Al4Sb3P (Amm2), Imm2 order / SevenNet-0 (machine-learned potential) / ΔH_f -0.24 eV per atom
AgAuCl2 (#166) / DFT (PBEsol) (remark: without LO-TO splitting) / highest Γ-point phonon frequency 192 cm⁻¹
HgSnSTe (#123) / MACE-MPA-0 (machine-learned potential) / lowest ω_opt(Γ) (< 0 if imaginary) -123.7 cm⁻¹
Ag3Cu2NiSn2 (#25) / DFT (PBEsol) / volume per atom 15.8 Å^3/atom
SnSi5C6 (C2) / DFT (PBEsol) / harmonic mean of the directional hole effective masses 0.521 m_0
SnMoS4 (P2/m) / rev-vdW-DF2 / density of states N(E) averaged over approximately E_F ± 0.2 eV 0.395 states/eV per atom
Sb2O3 (Pccn), +1.5% biaxial strain in the (001) plane / HSE06@PBE / calculated VBM–CBM gap 3.03 eV [expt.: unstrained Sb2O3 (Pccn): band gap = 3.32 eV (powder, UV-Vis diffuse reflectance)]
Ga4SeS3 (#156), (0001) plane strained biaxially by +1.6% / PBE+D3(BJ) / volume per atom 23.0 Å^3/atom
Al4TeSe2S (P3m1) / PBE+D3(BJ) / volume per atom 25.1 Å^3/atom
Mg3Zn3S4Se2 (#8) / PBE0@PBE / calculated lowest direct bandgap 3.328 eV
Mo2SSe2Te (#11), (001) plane strained biaxially by +2.4% / r2SCAN+D3(BJ) / conduction-band effective mass 0.69 m_0
CdIn (#187) / PBEsol+D3 / DOS(E_F) 0.479 states/eV per atom / mean Fermi speed 12.35 10⁵ m/s
GaTe, atomically thin sheet / HSE06@PBE / E_vac − E_CBM 3.64 eV
rocksalt CdS (#225) / DFT (PBE) / volume per atom 20.7 Å^3/atom [expt.: CdS (F-43m): volume = 24.81 Å³/atom (diffraction)]
BaCdSb2 (#139), (001) plane strained biaxially by -1.5% / PET-OMAD-S (machine-learned potential) / volume per atom 30.2 Å^3/atom
V2RhO5 (#63) / PBE+U / ΔH_f -2.02 eV per atom